HSE06 predicts that ordered Zr₀.₅Ti₀.₅O₂ (P2₁2₁2, #18) has a formation energy from the elements of -3.34 eV/atom. In experiments on ZrTiO4 (alloy, Pbcn), the formation enthalpy is -2024 kJ/mol (298.15 K, oxide-melt solution calorimetry).
r2SCAN gives Fe₃As (Cmcm, #63) a formation energy from the elements of -0.04 eV/atom.
r2SCAN gives CaPtBi (F-43m, #216) a formation energy from the elements of -0.84 eV/atom.
r2SCAN gives SrCaO2 (R-3m) a formation energy from the elements of -3.08 eV/atom.
r²SCAN+rVV10 predicts that LaBiO4 (C2/c) has a formation energy from the elements of -2.20 eV/atom.
r2SCAN predicts that Sc2Te (Pnma) has a formation energy from the elements of -0.92 eV/atom.
r2SCAN gives ScTi₃C₃ (Pm-3m, #221) a formation energy from the elements of -0.59 eV/atom.
PBEsol predicts that Pt2BeGa2 (P-3m1) has a formation energy from the elements of -0.59 eV/atom.
LDA predicts that Th₂AsI₂ (R-3m, #166) has a formation energy from the elements of -1.25 eV/atom.
r2SCAN gives MgZrSb (Pnma, #62) a formation energy from the elements of -0.39 eV/atom.
r2SCAN predicts that NaMg5CdInO8 (P1) has a formation energy from the elements of -2.44 eV/atom.
r2SCAN gives SnGeTeSe (R3m, #160) a formation energy from the elements of -0.24 eV/atom.
r²SCAN+rVV10 gives K₂NaGaH₂F₄ (I4/mmm, #139) a formation energy from the elements of -2.20 eV/atom.
r2SCAN predicts that Sc₂ZrRu₃ (P4/mmm, #123) has a formation energy from the elements of -0.67 eV/atom.
r2SCAN predicts that CdAu2SnS4 (P-42c) has a formation energy from the elements of -0.39 eV/atom.
r2SCAN gives CoGa₄N₅ (P3m1, #156) a formation energy from the elements of -0.43 eV/atom.